## ZrAgIn (space group F-43m)
SG4 results
volume: 22.0 Å³/atom

## rhombohedral HfNb3S6 (space group R-3)
HSE03 results
volume: 21.2 Å³/atom

## cubic TiPtAl2 (space group Fm-3m)
PET-OMat-S (machine-learned potential) results
volume: 15.2 Å³/atom

## trigonal Ce2O2Te (cerium oxytelluride) (space group P-3m1)
SOGGA results
volume: 19.9 Å³/atom
experimental value: Ce2O2Te (I4/mmm): volume = 21.57 Å³/atom (diffraction)

## tetragonal TiAu2 (space group P4/nmm)
r2SCAN+rVV10 results
volume: 17.0 Å³/atom
experimental value: TiAu2 (I4/mmm): volume = 16.74 Å³/atom (diffraction)

## Ca2Au3Si (space group R-3m)
DFT-LDA results
volume: 19.2 Å³/atom

## cubic indium(III) nitride
vdW-DF3-opt2 results
volume: 15.9 Å³/atom
experimental value: InN (P63mc): volume = 15.39 Å³/atom (diffraction)

## trigonal SrMg2H6 (space group P-31m), -2.25% biaxial strain in the (11-20) plane
vdW-DF-C09 results
volume: 12.5 Å³/atom

## tetragonal BaCuAl6 (space group P4/mmm)
DFT (PBEsol) results
volume: 19.9 Å³/atom

## orthorhombic Hg4SSeTe2 (space group Amm2)
r2SCAN meta-GGA results
volume: 31.5 Å³/atom

## rhombohedral Zr5Si (space group R32)
MACE-MPA-0 (machine-learned potential) results
volume: 20.8 Å³/atom

## B3 magnesium selenide, -1.2% biaxial strain in the (001) plane
PET-OMAD-S (machine-learned potential) results
volume: 26.0 Å³/atom

## cubic K2LiSb (space group F-43m)
HSE06 hybrid DFT results
volume: 30.6 Å³/atom

## cubic YZrAl4 (space group F-43m)
HSE06 hybrid DFT results
volume: 18.8 Å³/atom

## tetragonal BeHgZn2S4 (space group I-42m)
DFT (PBEsol) results
volume: 19.0 Å³/atom

## tetragonal Hg2SnPbP4 (space group I-4)
r2SCAN meta-GGA results
volume: 26.2 Å³/atom